## HfCdMg2 in P4/mmm
PBEsol results
volume: 20.4 Å³/atom

## Ta7Ni in I4/mmm
PBEsol results
density of states within about 0.2 eV of the Fermi level: 0.726 states/eV per atom

## KSnAs in P6_3mc
GW (G₀W₀@PBE) results
computed band gap: 0.54 eV
observed: band gap 0.65 eV (powder, diffuse reflectance)

## HfZrTa2NbC5 in Imm2, +3% (001) biaxial strain, out-of-plane dimension fixed
PET-OMAD-S (machine-learned potential) results
energy relative to the unstrained cell: 38.00 meV/atom
mean in-plane stress, positive in tension: 16.66 GPa